DFT results

When Zr3N2O3 in Cmcm is calculated with PBE0@PBE, the calculated band gap is 5.07 eV.

When Zn2As2O7 in C2/m is calculated with DFT-PBE, the calculated band gap is 1.71 eV.

When L12 LaPd3 ((001) in-plane biaxial strain of -1%) is calculated with LDA (VWN), the calculated band gap is 0.00 eV. When unstrained LaPd3 (Pm-3m) is measured, the band gap is 0 eV (a metal, no gap).

We ran DFT-PBEsol on Sr2Cu2SiGe in Pmm2 ((001) biaxial strain, ε∥ = +2%, ε⊥ = 0) and found that its calculated band gap is 0.00 eV.

We ran DFT-r2SCAN on NaLaSn2O6 in Fm-3m (at 5 GPa) and found that its calculated band gap is 2.88 eV.

We ran DFT-PBEsol on CoNiSe2 in P-3m1 ((0001) in-plane biaxial strain of +2%) and found that its calculated band gap is 0.00 eV.

We ran DFT-PBEsol on Hf3VO8 in C2/m (+1% uniaxial strain along [010]) and found that its calculated band gap is 0.00 eV.

We ran SCAN on ordered MoSe0.5Te1.5 in P3m1 and found that its calculated band gap is 0.71 eV.

When hexagonal La2O3 is calculated with DFT-PBEsol, the calculated band gap is 3.78 eV. When it is measured, the band gap is 5.5 eV.

We ran DFT-PBE on wurtzite GaAs ((0001) biaxial strain, ε∥ = +2.4%, ε⊥ = 0) and found that its calculated band gap is 0.00 eV. Experiment gives unstrained GaAs (zincblende, F-43m) a band gap of 1.42 eV (300 K, spectroscopic ellipsometry).

We ran GW (G0W0@LDA) on 3C-SiC in F-43m and found that its calculated band gap is 2.30 eV. Experimentally, SiC (F-43m) has a band gap of 2.39 eV (cubic, 300 K).

When CdMgSSe in R3m is calculated with DFT-HSE06, the calculated band gap is 2.40 eV.

We ran DFT-r2SCAN on LiF in Fm-3m and found that its calculated band gap is 10.63 eV. In experiments on it, the band gap is 13.6 eV (direct).

We ran DFT-r2SCAN on HfZrTi2O8 in Cmm2 (-1% uniaxial strain along [100]) and found that its calculated band gap is 2.73 eV.

When Al3BN4 in P-43m ((001) in-plane biaxial strain of +1.2%) is calculated with DFT-PBE, the calculated band gap is 3.22 eV.

When Ca2Cr2O5 in Pbam ((001) biaxial strain, ε∥ = +2%, ε⊥ = 0) is calculated with DFT-r2SCAN (remark: not the ground state), the calculated band gap is 0.16 eV.

When CoSe in P63/mmc (at 2 GPa) is calculated with DFT-PBE, the calculated band gap is 0.00 eV.

When V in Im-3m is calculated with LAK, the calculated band gap is 0.00 eV. As measured, it has a band gap of 0 eV (a metal, no gap).

We ran vdW-DF-cx on Cd2SSe in P-4m2 (+3% biaxial strain in the (001) plane, other dimensions held) and found that its calculated band gap is 0.65 eV.

We ran DFT-PBE on BiGaO3 in R3c and found that its calculated band gap is 2.98 eV.

We ran HSE06@PBE on anatase HfO2 and found that its calculated band gap is 6.25 eV. Experimentally, HfO2 (amorphous) has a band gap of 5.7 eV (electron energy loss spectroscopy).

We ran r²SCAN0 on Pb4S2SeTe in Cmmm and found that its calculated band gap is 1.28 eV.

When ordered Hf0.25Ti0.75O2 in C2/m (under +3.6% shear between [001] and [010]) is calculated with DFT-PBE, the calculated band gap is 1.90 eV.

When NaBiSe2 in R-3m (lattice parameters set to AgBiSe2 values) is calculated with PBE0@PBE, the calculated band gap is 2.02 eV.

When Si6Ge5Sn in Cm (under +4.5% shear between [010] and [100]) is calculated with DFT-HSE06, the calculated band gap is 0.75 eV.

When a 2D form of In4Te2SeS is calculated with DFT (LDA), the calculated band gap is 0.87 eV.

We ran DFT-PBEsol on ZrW2MoN4 in P2/m ((001) in-plane biaxial strain of -3%) and found that its calculated band gap is 0.00 eV.

We ran HSE06@PBE on KLiH2Te2 in Pm (+1.6% uniaxial strain along [001], other dimensions held) and found that its calculated band gap is 3.13 eV.

We ran DFT-PBEsol on CoNi3Si2 in Pmc21 (+4.5% shear strain between [100] and [010]) and found that its calculated band gap is 0.00 eV.

When PdPtSe2 in R3m is calculated with r²SCAN+rVV10, the calculated band gap is 0.00 eV.

When GaAlO3 in R3c is calculated with HSE06@PBE, the calculated band gap is 5.31 eV. As measured, GaAlO3 (alloy, R-3c) has a band gap of 6.45 eV (film, XPS energy-loss onset).

When Nb2WMoO8 in C2/m (+2.4% biaxial strain in the (100) plane) is calculated with DFT-PBE, the calculated band gap is 0.00 eV.